{"formula": "NiPtSn2", "sg": "P-3m1, #164", "case": "keeping the NiPtBi2 lattice", "xc": "LDA", "near-Fermi-level density of states (DOS, window half-width ≈ 0.2 eV) [states/eV per atom]": 0.483, "mean carrier speed at the Fermi energy [10⁵ m/s]": 7.815}
{"formula": "Ca2LaTaO6", "sg": "P2_1/c, #14", "xc": "HSE06", "calculated energy gap [eV]": 5.48}
{"formula": "EuAgSeF", "sg": "P4/nmm, #129", "case": "[110] axis strained uniaxially by +2%", "experiment": "unstrained EuAgSeF (P4/nmm): volume 19.89 Å³/atom (293 K, diffraction)", "xc": "SOGGA", "V/N [Å^3/atom]": 18.6}
{"formula": "FeCo4", "sg": "R-3m", "xc": "r²SCAN", "formation energy [eV atom⁻¹]": -0.02}